DFT results

| Formula | Symmetry | System | Method | Remark | Result | expt. |
|---|---|---|---|---|---|---|
| NbAlBa2O6 | P4/mmm | neutral O monovacancy (next to 2 Al), calculated in a cell of 40 atoms | PBEsol | doubtful: the moment doesn't fit the electron count, so bands are partly filled on this k-mesh | theoretical widest gap near the Fermi level 1.392 eV; theoretical gap between filled and empty levels 0.000 eV | - |
| BeSr3N2O | P4/mmm | Mg substitutional on Be, 1/4 substitution | WC | - | theoretical widest gap near the Fermi level 0.525 eV; theoretical gap between filled and empty levels 0.525 eV | - |
| ZnHgCd2Te4 | Pm | neutral Hg monovacancy, calculated in a cell of 32 atoms | DSH | - | theoretical widest gap near the Fermi level 1.054 eV; largest spin moment on one atom 0.267 μB | - |
| chalcopyrite MgSiP2 | I-42d | Re substituting for Mg, 10% Re | PBEsol | - | theoretical widest gap near the Fermi level 0.359 eV; theoretical gap between filled and empty levels 0.000 eV | undoped MgSiP2 (chalcopyrite, I-42d): band gap 2.34 eV (UV-vis-NIR transmittance) |
| Na2CdSTe | P3m1 | N substituting for S, 16.7% N | PBEsol+D3 | - | theoretical widest gap near the Fermi level 0.794 eV; theoretical gap between filled and empty levels 0.000 eV | - |
| Nb2Mg3O8 | C2/m | S substitutional on O (next to 1 Nb), 1/16 substitution | HSE06 | - | theoretical widest gap near the Fermi level 3.513 eV; theoretical gap between filled and empty levels 3.513 eV | - |
| kesterite-type ZnCu2GeS4 | - | - | DD-r²SCANH | - | theoretical widest gap near the Fermi level 1.887 eV; theoretical gap between filled and empty levels 1.887 eV | band gap 2.25 eV (single crystal, spectroscopic ellipsometry at room temperature) |
| Al4P3As | Amm2 | neutral As monovacancy, calculated in a cell of 32 atoms | GW (G0W0@r²SCAN) | - | theoretical widest gap near the Fermi level 1.059 eV | - |
| NaCaCrH6 | F-43m | neutral Ca vacancy, 36-atom cell | r2SCAN | doubtful | theoretical widest gap near the Fermi level 1.552 eV | - |
| Pt6BSi17P12 | P1 | - | r²SCAN+rVV10 | - | theoretical widest gap near the Fermi level 0.645 eV; theoretical gap between filled and empty levels 0.000 eV | - |
| Al3GaIn2P6 | P3m1 | neutral P monovacancy (site 1 of 6), calculated in a cell of 36 atoms | HSE06 | doubtful | theoretical widest gap near the Fermi level 0.778 eV; net spin moment of the cell 1 μB | - |
| wurtzite ZnTe | P6_3mc | Ca substitutional on Zn, 1/18 substitution | HSE06 | - | theoretical widest gap near the Fermi level 2.193 eV; theoretical gap between filled and empty levels 2.193 eV | ZnTe (P63mc): band gap 2.3 eV (nanostructure, micro-photoluminescence of single nanowires at room temperature) |
| Ga2TeSe | - | neutral Te monovacancy in a sheet, calculated in a cell of 32 atoms | r2SCAN | - | theoretical widest gap near the Fermi level 1.257 eV; theoretical gap between filled and empty levels 1.257 eV | - |
| Ag2CaBa2S4 | C2/m | - | HSE06 | - | theoretical widest gap near the Fermi level 2.510 eV; theoretical gap between filled and empty levels 2.510 eV | - |
| Zr3HfS8 | P2/m | - | rVV10 | - | theoretical widest gap near the Fermi level 0.838 eV; theoretical gap between filled and empty levels 0.838 eV | - |
| CsHgFCl2 | P21/m | O substituting for F, 1 in 6 | vdW-DF-cx | - | theoretical widest gap near the Fermi level 2.158 eV; theoretical gap between filled and empty levels 0.365 eV | - |
| GaSrNaF6 | P312 | - | DD-RSH-CAM | - | theoretical widest gap near the Fermi level 13.36 eV; theoretical gap between filled and empty levels 13.36 eV | - |
| Ga2Ca2O5 | Ima2 | - | PBEsol+U+D3 | - | theoretical widest gap near the Fermi level 2.349 eV; theoretical gap between filled and empty levels 2.349 eV | - |
| Cs4HClBr2 | P2/m | I substitutional on Br (site 2 of 2), 1/8 substitution | DD-r²SCANH | - | theoretical widest gap near the Fermi level 6.019 eV; theoretical gap between filled and empty levels 6.019 eV | - |
| ReCl2Br2 | Immm | Se substitutional on Cl, 1/12 substitution | PBEsol0 | doubtful | theoretical widest gap near the Fermi level 1.458 eV | - |
| ZrSnS4 | - | neutral S-on-Sn antisite in a sheet, 36-atom cell | HSE06 | - | theoretical widest gap near the Fermi level 2.046 eV; theoretical gap between filled and empty levels 2.046 eV | - |
| TaAg3SSe3 | R3m | Mg substitutional on Ag, 1/12 substitution | DD-RSH-CAM | - | theoretical widest gap near the Fermi level 1.499 eV; theoretical gap between filled and empty levels 1.466 eV; net spin moment of the cell 1 μB; largest spin moment on one atom 0.458 μB | - |
| Ga6In3As8Te | Cm | intermediate pair | HSE06 | - | theoretical widest gap near the Fermi level 0.520 eV; theoretical gap between filled and empty levels 0.000 eV | - |
| CrBaSeO6 | C2 | - | HSE06 | - | theoretical widest gap near the Fermi level 2.602 eV; theoretical gap between filled and empty levels 2.602 eV; largest spin moment on one atom 2.024 μB | - |